Computed values

DFT-PBEsol predicts that θ-Al2O3 (C2/m) (+1% uniaxial strain along [010]) has an average volume per atom of 9.5 A^3/atom. In experiments on unstrained Al2O3 (C2/m), the volume is 9.37 Å³/atom (diffraction). SevenNet-l3i5 (machine-learned potential) gives AuCrO2 (#166) (at 10 GPa) a G_VRH of 36.07 GPa, a VRH Young's modulus of 101.6 GPa, a second-order elastic constant C11 of 213.2 GPa, a second-order elastic constant C12 of 134.2 GPa, a second-order elastic constant C13 of 167.2 GPa and a second-order elastic constant C33 of 393.2 GPa.